The (010) surface of SrMg5Pd2 (space group Immm) (thickness t = 4.1 Å) was studied in DFT (PBEsol), where its γ_surf equals 0.81 J m-2.
Within PBEsol+DMFT, a (110)-oriented slab of LiCaCoH6 (about 9 Å thick, with fluorine in place of the outermost hydrogen) is found to have a long-time d-shell moment in the paramagnet (maximum over sites) of 0.046 Bohr magnetons and a highest instantaneous on-site magnetic moment of the d electrons of 1.189 Bohr magnetons.
Within MS2, SnSi3O8 (space group P3m1) (remark: doubtful: the cell and its end members may not have kept one structure) is found to have a mixing enthalpy with respect to P63/mmc SiO2 and P63/mmc SnO2 of 65.51 meV/atom.
Within DFT (r2SCAN), a F substitutional on Si (FSi) (site 1 of 3) in orthorhombic barium disilicide (3.12% F doping) (remark: doubtful: the result may have an error that comes from the set-up or the analysis) is found to have a maximum local spin moment of 0.133 Bohr magnetons.
A Hg substitutional on Zn (HgZn) in LaPt4Zn (space group Cmmm) (1 of 6 replaced) was studied in DFT (r2SCAN), where its lattice constant a equals 5.525 Å, its b equals 9.034 Å, its c-axis length equals 4.452 Å, its mean dopant-site bond length (CN = 8) equals 2.755 Å and its relative change in mean atomic volume equals 1.263 %.
TiTa (space group Cmmm) was studied in DFT (PBEsol), where its ΔEf equals 0.08 eV atom⁻¹.
Zr substituting for Ta in 2H-TaSe2 (space group P63/mmc) (1 in 8) was studied in hybrid DFT (HSE06), where its density of states N(E) averaged over approximately EF ± 0.4 eV equals 0.457 states/eV per atom.
Within DFT (PBEsol), a Ge substitutional on Si (GeSi) (6-fold site) in ZrNi6Si4 (space group P-6m2) (12.5% Ge doping) (remark: doubtful: the average over energy may be far from the value at the Fermi level itself, and can even change the other way) is found to have a density of states N(E) averaged over approximately EF ± 0.4 eV of 0.503 states/eV per atom.
Within vdW-DF3-opt1, NbVB (space group I4/mmm) is found to have a density of states N(E) averaged over approximately EF ± 0.4 eV of 0.470 states/eV per atom.
ZrSe2I2 (space group P-1) was studied in rev-vdW-DF2, where its mean atomic volume equals 31.9 A^3/atom.
PbHgSSe (space group P3m1) was studied in PET-MAD-S 1.6 (machine-learned potential), where its elastic stiffness c44 equals 9.53 GPa and its Poisson's ratio (Voigt–Reuss–Hill average) equals 0.370.
Within HISS, PtRh5Al6 (space group Cmmm) is found to have a theoretical bandgap of 0.00 eV.
The (100) surface of tin(II) selenide (space group I4/m) (thickness t = 11.4 Å) was studied in DFT (PBEsol), where its VBM depth below vacuum equals 5.03 eV. In the lab, SnSe (orthorhombic (GeS-type, Pnma)) shows an ionisation energy of 4.92 eV ((100) face, XPS secondary cut-off).
Within PBEsol+DMFT, Ti2Cr2GaS8 (space group Imm2) is found to have a long-time d-shell moment in the paramagnet (maximum over sites) of 3.002 Bohr magnetons and a highest instantaneous on-site magnetic moment of the d electrons of 3.250 Bohr magnetons.
A sheet of HfMo2O8 (space group P-3m1) (1 layer) was studied in LAK, where its VBM depth below vacuum equals 9.20 eV.
The (110) surface of Co4PtNi8 (space group C2/m) (thickness t = 9.6 Å) was studied in DFT (r2SCAN), where its theoretical bandgap equals 0.00 eV.